First-principles data

Q: What does GGA-PBEsol give for CaRhCu₄ in #216?
A: The bulk modulus is 128 GPa.

Q: What does r²SCAN give for InGa₂SbAs₄ in #25 (lattice fixed to that of InGa₂AlAs₄) (remark: without LO-TO splitting)?
A: The highest zone-center phonon is 283 cm⁻¹.

Task: estimate the LAK result for ZrRh₂Ga in #139.
Answer: formation energy -0.93 eV per atom

Q: What does DFT-LDA give for ordered Cs₀.₅Rb₀.₅CdP in #99 (biaxially strained by +0.8% in the (001) plane)?
A: The volume is 26.8 Å³ per atom.

Q: What does GGA-PBEsol give for KRhO2 in R3m (remark: without LO-TO splitting)?
A: The highest zone-center phonon is 514 cm⁻¹.

Task: estimate the HSEsol result for ordered Ge₀.₆₂₅Si₀.₃₇₅ in #160 (uniaxially strained by +1.2% along [112̄0]).
Answer: calculated smallest direct gap 1.206 eV, energy relative to the unstrained cell 1.497 meV/atom and uniaxial stress, positive in tension 1.861 GPa

Task: estimate the PET-MAD-S 1.6 (machine-learned potential) result for SrPdAuAg in #119.
Answer: lowest optical phonon at the zone centre (negative if imaginary) 60.11 cm⁻¹

Q: What does PET-OMat-S+D3(BJ) (machine-learned potential) give for tetradymite-type Bi2Te2Se in R-3m (-1.5% uniaxial strain along [1-100]) (remark: without LO-TO splitting)?
A: The highest zone-center phonon is 153 cm⁻¹.
As measured, unstrained Bi2Te2Se (R-3m) has a highest zone-centre phonon of 157.7 cm⁻¹ (8 K, Raman scattering).

Q: What does r²SCAN give for Cs₂RbTlF₄ in #10?
A: The volume is 24.4 Å³ per atom.

Q: What does optPBE-vdW give for ordered ScZn₀.₇₅Mg₀.₂₅ in #166?
A: The formation energy is -0.30 eV per atom.

Task: estimate the MGGAC result for HfSi₂GeO₈ in #35.
Answer: calculated smallest direct gap 3.816 eV

Task: estimate the r²SCAN result for Hf₃Sn in #223.
Answer: volume 21.6 Å³ per atom

Q: What does r²SCAN give for Cd₄Mg₂STe₅ in #156 (remark: without LO-TO splitting)?
A: The highest zone-center phonon is 298 cm⁻¹.

Q: What does rVV10 give for WOF₃ in #63 (biaxially strained by +1.6% in the (100) plane)?
A: The density of states within about 0.2 eV of the Fermi level is 0.889 states/eV per atom, the energy relative to the unstrained cell is 8.051 meV/atom and the mean in-plane stress, positive in tension is 5.963 GPa.

Task: estimate the GGA-PBEsol result for strontium orthogermanate in #11 (remark: without LO-TO splitting).
Answer: highest zone-center phonon 726 cm⁻¹

Q: What does PBEsol+D3(BJ) give for InGaS₃ in #36?
A: The calculated band gap is 1.69 eV.
As measured, InGaS3 (P61) has a band gap of 2.73 eV (imaging spectroscopic ellipsometry).

Task: estimate the GGA-PBEsol result for Mg₂TiSe₄ in #227 (pressurized to 1.5 GPa).
Answer: lowest optical phonon at the zone centre (negative if imaginary) 57.43 cm⁻¹

Task: estimate the r2SCAN+D3(BJ) result for MgTl₂Se₄ in #166.
Answer: volume 28.1 Å³ per atom

Task: estimate the HSE result for Al2Ga4PAs5 in Pmm2.
Answer: volume 22.5 Å³ per atom

Q: What does r²SCAN give for In₅NAs₃Sb in #160 (pressurized to 1 GPa)?
A: The volume is 26.5 Å³ per atom.

Q: What does SevenNet-l3i5+D3(BJ) (machine-learned potential) give for LaScIn₂O₆ in #148 (uniaxially strained by -1.6% along [112̄0])?
A: The energy relative to the unstrained cell is 1.935 meV/atom and the uniaxial stress, positive in tension is -2.529 GPa.

Task: estimate the r²SCAN result for Mo₃AlGa₂Sb₃ in #42.
Answer: density of states within about 0.4 eV of the Fermi level 0.171 states/eV per atom, highest zone-centre vibration of the computed cell 328.5 cm⁻¹ and energy of mixing from MoAlSb and MoGaSb in the I4mm structure 1.879 meV/atom

Task: estimate the DFT-LDA result for ordered Mg₀.₂₅Cd₀.₇₅Se₀.₂₅Te₀.₇₅ in #160.
Answer: electron effective mass 0.06 electron masses

Q: What does HSE give for LuInSe₂ in #160 (biaxially strained by +0.5% in the (0001) plane)?
A: The calculated smallest direct gap is 2.125 eV, the energy relative to the unstrained cell is 0.346 meV/atom and the mean in-plane stress, positive in tension is 0.393 GPa.

Q: What does r²SCAN give for CoNi₃Cu₂Sn₂ in #69 (pressurized to 1.5 GPa) (remark: without LO-TO splitting)?
A: The highest zone-center phonon is 272 cm⁻¹.

Task: estimate the r²SCAN result for LaRuBN in #129.
Answer: calculated band gap 0.00 eV

Q: What does WC give for hcp titanium?
A: The volume is 16.7 Å³ per atom.
As measured, Ti (P63/mmc) has a volume of 17.66 Å³/atom (diffraction).

Q: What does SevenNet-0 (machine-learned potential) give for Sc₄ZrN₄ in #87 (remark: without LO-TO splitting)?
A: The highest zone-center phonon is 503 cm⁻¹.

Task: estimate the GGA-PBEsol result for NbRuIrCo in #47.
Answer: volume 13.6 Å³ per atom

Task: estimate the LDA (VWN) result for VNi5 in P-62m.
Answer: density of states within about 0.2 eV of the Fermi level 1.063 states/eV per atom

Q: What does r²SCAN give for Rb2AgZrOF5 in I4mm?
A: The lowest optical phonon at the zone centre (negative if imaginary) is -59.28 cm⁻¹, the mean electronic relative permittivity is 2.504, the long-wavelength refractive index (mean over directions) is 1.582 and the birefringence (extraordinary less ordinary index) is 0.103.

Q: What does HSE give for ZrRu₂Ge in #225 (lattice fixed to that of TiRu₂Ge)?
A: The calculated smallest direct gap is 0.831 eV.